Calculated properties

NaCd₄P₃ [R-3m]; HSE06; calculated smallest direct gap: 0.654 eV
HfTeH₂ [R3m], (11-20) face, film 8.9 angstroms in thickness; HSE06; calculated smallest direct gap: 1.524 eV
half-Heusler ZrPdGe; LAK; calculated smallest direct gap: 1.647 eV
YMoN₃ [Pmc2₁], (110) face, film 12.1 angstroms in thickness; HSE12s; calculated smallest direct gap: 2.349 eV
Ag₂GeS₃ [P2₁/c]; HSE06; calculated smallest direct gap: 2.207 eV [measured: Ag2GeS3 (Cmc21): smallest direct gap = 2.13 eV (powder, UV-vis diffuse reflectance)]
ScAlO₃ [P2₁/m], (010) face, film 8.1 angstroms in thickness; HSE06; calculated smallest direct gap: 5.039 eV
CaYIr [F-43m], (110) face, film 7.1 angstroms in thickness; N12-SX (remark: doubtful: the gap is so narrow that the bands may be crossed or inverted); calculated smallest direct gap: 0.136 eV
perovskite LuGaO₃, (001) face, film 10.3 angstroms in thickness; HSE12s+SOC; calculated smallest direct gap: 4.526 eV
ordered Cd₀.₇₅Hg₀.₂₅S [Pmn2₁], (110) face, film 10.8 angstroms in thickness; HSE06; calculated smallest direct gap: 2.340 eV
HfSiC2 [Pmc21], (010) surface, 18.6 Å film; GW (G0W0 from r2SCAN); calculated smallest direct gap: 1.001 eV
ordered PbS₀.₇₅Se₀.₂₅ [P2₁/m]; MS2; calculated smallest direct gap: 0.490 eV
CaAl₂Te₄ [I422], (100) face, film 16.0 angstroms in thickness; PBEsol; calculated smallest direct gap: 1.523 eV
RbSrSb [P4/nmm], (100) face, film 5.6 angstroms in thickness; HSEsol; calculated smallest direct gap: 1.279 eV
Sr₅N₂Se₂ [C2/m], (110) face, film 9.2 angstroms in thickness; PBEsol; calculated smallest direct gap: 0.846 eV
SrCaGe [P-62m]; HSE03+SOC (remark: doubtful: the gap is so narrow that the bands may be crossed or inverted); calculated smallest direct gap: 0.109 eV
LiScSi₂O₆ clinopyroxene [C2/c], (001) face, film 5.0 angstroms in thickness; r2SCAN; calculated smallest direct gap: 3.606 eV